* dinickel silicide (No. 225): PET-OMat-S (machine-learned potential) (remark: without LO-TO splitting) highest optical phonon frequency at Γ 393 cm-1
* hawleyite (cadmium monosulfide), -1% [111] uniaxial strain: SevenNet-l3i5 (machine-learned potential) (remark: without LO-TO splitting) highest optical phonon frequency at Γ 216 cm-1; vs experiment: CdS (F-43m): highest zone-centre phonon 246 cm⁻¹ (film, 4.1 nm, 100 K, in situ resonant Raman)
* Ag2ClBr (No. 129): PBE (remark: without LO-TO splitting) highest optical phonon frequency at Γ 173 cm-1
* CoCuAl2 (P-6m2): PBE (remark: without LO-TO splitting) highest optical phonon frequency at Γ 354 cm-1
* Sn2Si3C5 (R3m): MACE-MPA-0 (machine-learned potential) (remark: without LO-TO splitting) highest optical phonon frequency at Γ 917 cm-1
* defect chalcopyrite zinc indium selenide: PBE (remark: without LO-TO splitting) highest optical phonon frequency at Γ 201 cm-1
* Ga2Al3P5 (No. 5), in the Ga2Al3As5 lattice: PBEsol (remark: without LO-TO splitting) highest optical phonon frequency at Γ 377 cm-1
* SrPdZnGe2 (No. 119): PET-OMat-S (machine-learned potential) (remark: without LO-TO splitting) highest optical phonon frequency at Γ 195 cm-1
* MgZn2SeTe2 (No. 156): revPBE+D3 (remark: without LO-TO splitting) highest optical phonon frequency at Γ 325 cm-1
* In3Ag5O4 (No. 12): SevenNet-0 (machine-learned potential) (remark: without LO-TO splitting) highest optical phonon frequency at Γ 463 cm-1
* Li4BaSe2I2 (No. 123): PBEsol (remark: without LO-TO splitting) highest optical phonon frequency at Γ 377 cm-1
* zinc-blende GaN (F-43m): PBEsol (remark: without LO-TO splitting) highest optical phonon frequency at Γ 534 cm-1; vs experiment: highest zone-centre phonon 552 cm⁻¹
* Ga5P3As2 (No. 160), in the Al5P3As2 lattice: PET-OMat-S (machine-learned potential) (remark: without LO-TO splitting) highest optical phonon frequency at Γ 365 cm-1
* isoferroplatinum (FePt3): PBE (remark: not the ground state; without LO-TO splitting) highest optical phonon frequency at Γ 182 cm-1
* HfZrTi2O8 (No. 35), +1% [100] uniaxial strain: PBEsol (remark: without LO-TO splitting) highest optical phonon frequency at Γ 779 cm-1
* alpha-elemental gallium, -0.5% equibiaxial strain in (100): SevenNet-0 (machine-learned potential) (remark: doubtful: it relaxed to a cell whose proportions differ from the given one's by over 8%; without LO-TO splitting) highest optical phonon frequency at Γ 185 cm-1; vs experiment: unstrained Ga (Cmce): highest zone-centre phonon 246 cm⁻¹ (Raman scattering)